Crystal, Symmetry, Case, Functional, Result, experimental value
Nb₃Zr, P4/nmm, -, PBEsol, logarithmic mean energy of the phonons that couple 11.2 meV; London penetration depth without defects 53 nm; coherence length without defects 9 nm; spread of the superconducting gap over the Fermi surface 17 %; product of λ and the phonons' mean square energy 362 meV², -
V₂B₃, Cmcm, compare: mixture, PBE, volume in PBE 8.32 Å³ per atom; formation energy in PBE -0.806 eV per atom, "volume = 8.41 Å³/atom (diffraction), formation enthalpy = -82.5 kcal/mol (298 K)"
Sc₂O₂ICl, Pmm2, -, r2SCAN+D4, mean electron mass 1.68 m_e, -
W₂LiNa₃O₈, P1, -, r2SCAN+rVV10, volume 12 Å³/atom, -
Mo₃Zn₂O₈, P2₁3, -, "an independent-particle absorption spectrum (r2SCAN, shifted to HSE06's gap)", birefringence at 589 nm 0.000; refractive index at 589 nm 3.11; theoretical height of the onset of absorption above the band gap 0.06 eV, -
Ga₃PdSr, Cmcm, -, r²SCAN, mean absorption of a small sphere in water from 700 to 1350 nm 4.8 μm² per μm³; mean absorption of a small sphere in water from 400 to 700 nm 20.5 μm² per μm³, -
rock-salt MnTe, Fm3̄m, -, r2SCAN+rVV10, density-of-states mass of the electrons 0.67 mₑ; electron mass in the lightest direction 0.29 mₑ; electron mass in the heaviest direction 0.29 mₑ; electrons' distance to the next band at their edge 0.50 eV; density-of-states mass of the holes 0.69 mₑ; hole mass in the lightest direction 0.28 mₑ, "MnTe (hexagonal, P63/mmc): hole mass = 0.47 m_e (5e+19 carriers per cm³, 77 to 240 K, p-type, from thermopower)"
ThPt2Al2, I4/mmm, "wavelength: 633, thickness: 10", "PBE, for the best-conducting or the mean polarisation", energy of the lowest plasmon for the best-conducting or the mean polarisation 15.02 eV, -